Calculated properties

compound	space group	case	functional	remark	result	experiment
Al3PAs2	I-4m2	(100) surface, 7.9 Å film	PBE+D3	doubtful: it includes the strain energy of another functional's geometry	E_surf 0.93 J m-2	-
(1 1 1)-oriented γ′-TiNi₃ surface	-	6.2 Å thin film	LDA	-	DOS within ~0.2 eV of EF 0.936 states/eV per atom	-
(1 0 0)-oriented Ag₃Sn surface	Pmmn	7.2 Å thin film	PW91	-	DOS within ~0.2 eV of EF 0.320 states/eV per atom	-
CuBiSCl₂	Cmcm	-	PBEsol+D3	-	calculated minimum direct band gap 0.645 eV	optical gap 1.25 eV (at an unstated temperature, by diffuse reflectance, on a polycrystalline sample)
(112̄0)-oriented Ga₃P₂As surface	P3m1	7.8 Å thin film	PBEsol	-	E_surf 0.78 J m-2	-
Mg5In2	C2/m	-	PET-MAD-S 1.6 (machine-learned potential)	doubtful	V/N 22.9 Å^3/atom	-
ordered Al₀.₇In₀.₁Ga₀.₂P	Pm	-	GFN1-xTB (tight binding)	-	V/N 22.1 Å^3/atom	-
Sn₂GeSe₆	C2/m	isolated sheet, 1 monolayer	HSE06+D3(BJ)	-	ionization energy 6.34 eV	-